{"compound": "Ni2YSi2", "space_group": "I4/mmm", "experiment": "volume = 14.97 Å³/atom (diffraction)", "method": "r2SCAN", "cell volume per atom [A^3/atom]": 15}
{"compound": "Ba2IrH5", "space_group": "Pmn21", "method": "r2SCAN", "cell volume per atom [A^3/atom]": 16}